Computed values

At the DFT-LDA level, the point defect Pb$_\text{Al}$ in HfTi$_2$Al$_4$ (I4/mmm, No. 139) (1 in 16) (remark: doubtful: it includes the strain energy of another functional's geometry) shows a substitutional energy of 0.83 eV. At the HSE06 hybrid DFT level, the point defect C$_\text{Si}$[0] (site 1 of 7) in ordered Ge$_{1.5}$Si$_{3.5}$C (P3m1, No. 156) (48-atom cell, from the pure elements) (remark: doubtful: it includes the strain energy of another functional's geometry) shows an energy of formation of 1.08 eV. According to r2SCAN meta-GGA, the point defect Ba$_\text{Sr}$ in SrRhAs (P6$_3$/mmc, No. 194) (1 in 8) has a DOS near E$_F$ (about ±0.4 eV) of 0.769 states/eV per atom. At the r2SCAN+SOC level, L12 ScRh$_3$ shows a DOS near E$_F$ (about ±0.2 eV) of 0.825 states/eV per atom and a Fermi-surface average of v$_F$ of 4.238 10⁵ m/s. At the MACE-MPA-0 (machine-learned potential) level, the (110) face of V$_4$Mo$_4$Cr (I4/mmm, No. 139) (6.4 Å film) shows a γ$_{surf}$ of 2.79 J/m^2. At the rVV10 level, W2S3Te (P2/m) (remark: without LO-TO splitting) shows an ω$_{max}$(Γ) of 397 cm-1. At the WC level, the (10-10) face of PdCu$_3$ (P6$_3$/mmc, No. 194) (9.0 Å film) shows a DOS near E$_F$ (about ±0.2 eV) of 0.298 states/eV per atom. At the r2SCAN meta-GGA level, the (100) face of TaNiGa (I4mm, No. 107) (11.4 Å film) shows a DOS near E$_F$ (about ±0.2 eV) of 0.713 states/eV per atom. According to HISS, Sc4AsSbBi2 (P2/m) has a DOS near E$_F$ (about ±0.4 eV) of 0.116 states/eV per atom. At the GGA-PBEsol level, the (100) face of KP (P2$_1$2$_1$2$_1$, No. 19) (9.0 Å film) shows a conduction band minimum below the vacuum level of 2.39 eV. At the r2SCAN+SOC level, the point defect Li$_\text{Cu}$ (site 1 of 3) in Ca$_4$Cu$_3$Al (Pmm2, No. 25) (1 in 12) shows a DOS near E$_F$ (about ±0.4 eV) of 0.638 states/eV per atom. According to GW (G₀W₀@HSE06), Zn2PN3 (Cmc21) has a calculated largest E$_g$ near the Fermi energy of 4.653 eV and a calculated E$_{LUMO}$ − E$_{HOMO}$ of 4.653 eV. Experimentally, it has a band gap of 3.8 eV (powder, 295 K, diffuse reflectance). At the PBEsol+DMFT level, ordered Cu$_2$NiSi$_{0.5}$Ge$_{0.5}$O$_5$ (Cm, No. 8) shows a calculated band gap of 3.33 eV. According to r2SCAN meta-GGA, ordered Sn$_{0.3125}$Ge$_{0.25}$Si$_{0.4375}$ (Pm, No. 6) has a formation enthalpy of 0.16 eV atom⁻¹. According to r2SCAN meta-GGA, the (100) face of ScMnPt$_2$ (I4/mmm, No. 139) (4.1 Å film) has a net magnetic moment μ of 1.18 μ_B/atom. According to PET-OMat-S (machine-learned potential), MoWCo3Pt4 (Cm) has a V/N of 13.9 Å3/atom.